Computed values

WIr₃ (Pm-3m), Mo incorporated on the W sublattice (Mo_W), 1 in 8
functional: PET-MAD-S 1.6 (machine-learned potential)
ΔE_sub: 0.07 eV

Y₃ScO₆ (R-3)
functional: M06-SX
calculated largest eigenvalue gap in the neighborhood of the Fermi level: 6.361 eV
calculated energy gap between occupied and unoccupied states: 6.361 eV

Sr₃PdGa₃ (P-1), neutral Ga vacancy (V_Ga) (next to 2 Ga), 28-atom cell, from the pure elements
functional: DFT (r2SCAN)
defect formation energy: 1.13 eV

Mo₂TiSe₃Te₃ (Cm)
functional: r²SCAN+rVV10
unit-cell parameter a: 14.44 Å
b lattice parameter: 3.482 Å
c-axis lattice parameter: 9.123 Å
density: 6.649 g/cc
average nearest-neighbor distance: 2.565 Å
β angle of the conventional unit cell: 110.6 °

3R-niobium diselenide, Cl incorporated on the Se sublattice (Cl_Se) (site 1 of 2), 1 in 32
functional: r²SCAN+D3(BJ)
unit-cell parameter a: 3.456 Å
c-axis lattice parameter: 19.18 Å
average of the 3 shortest interatomic distances from the doping site: 2.595 Å
relative change in volume per atom: 0.092 %

Hf₃SnN₂ (P6₃/mmc), neutral Hf vacancy (V_Hf) (6-fold site), 36-atom cell, from the pure elements
functional: DFT (r2SCAN)
defect formation energy: 2.65 eV

InCuHfSeS₂ (P2₁/m)
functional: DFT-PBEsol
remark: doubtful: the gap is so narrow that the bands may be inverted
harmonic average of the effective mass of holes over crystal directions: 0.349 m_0

Rb2CuCl2Br2 (Cmce), (110) surface, 9.8 Å film
functional: hybrid DFT (HSE06)
ionization potential (IP): 6.71 eV

TaNb₂Se₆H₃ (Cm)
functional: HSE06+D3
incompressibility: 47 GPa

Sc2Co3Ga (P63/mmc), (10-10) surface, 4.3 Å film
functional: DFT (r2SCAN)
electron work function: 3.39 eV

Zr₃Pd₂Zn₇ (C2/m), neutral Zr vacancy (V_Zr) (20-fold site), 36-atom cell
functional: DFT-PBEsol
D(E) averaged from about 0.4 eV below to about 0.4 eV above E_F: 0.836 states/eV per atom

SrIn₆Ga₂ (P4/mmm), Tl incorporated on the Ga sublattice (Tl_Ga), 1 in 8
functional: MACE-MPA-0 (machine-learned potential)
ΔE_sub: 0.36 eV

Sc2BiO2 (I4/mmm)
functional: MACE-MPA-0 (machine-learned potential)
incompressibility: 73 GPa

Sn₈Si₇C (Cm), neutral H in an interstitial position (Hᵢ), 48-atom cell, from the pure elements
functional: N12
remark: doubtful: it includes the strain energy of another functional's geometry
defect formation energy: 0.83 eV

Na₂LiRhH₆ (P-3m1), neutral Li-on-Na antisite defect (Li_Na), 60-atom cell, from the pure elements
functional: DFT-PBEsol
defect formation energy: -0.09 eV

BaCuBi (I41md)
functional: MACE-MPA-0 (machine-learned potential)
mean atomic volume: 31.5 Å3/atom
measured: BaCuBi (P63/mmc): volume 30.43 Å³/atom (diffraction)